Calculated properties

formula	symmetry	functional	remark	E_form [eV/atom]	experimental value
KGaO2	P63/mmc	MACE-MPA-0 (machine-learned potential)	-	-1.82	-
cubic HfNH	F-43m, No. 216	LDA	-	-1.49	-
rhombohedral BaSrPdMg	R3m, No. 160	r2SCAN+SOC	-	-0.34	-
Mg2ScNbO6	Fm-3m	r²SCAN	-	-2.64	-
Cs3KS2	P-4m2	MS2	doubtful: it includes the strain energy of another functional's geometry	-1.13	-
rhombohedral Y2VAu3	R-3m, No. 166	r²SCAN	-	-0.51	-
AuMgCu2	P4/mmm	LAK	-	-0.18	-
tetragonal AuInPd2	P4/mmm, No. 123	N12	-	-0.42	-
monoclinic Rb2Cd2SSe2	C2/m, No. 12	optB88-vdW	-	-1.06	-
trigonal BaPdBiO6	P312, No. 149	SevenNet-0 (machine-learned potential)	-	-1.17	-
tetragonal Fe2B	I4/mcm, No. 140	HSE06	-	-0.16	formation enthalpy -66.89 kJ/mol (powder, 298 K)
monoclinic Ga3BNP3	Cm, No. 8	MACE-MPA-0 (machine-learned potential)	-	-0.18	-
orthorhombic GaAlIn2SbAs3	Pmm2, No. 25	OFR2	-	-0.32	-
MgSi2	R-3m	MS1	-	0.09	-
monoclinic RbTlCuAuI4	C2, No. 5	rev-vdW-DF2	-	-0.79	-
monoclinic In2PbGeTe2	Cm, No. 8	rVV10	-	-0.10	-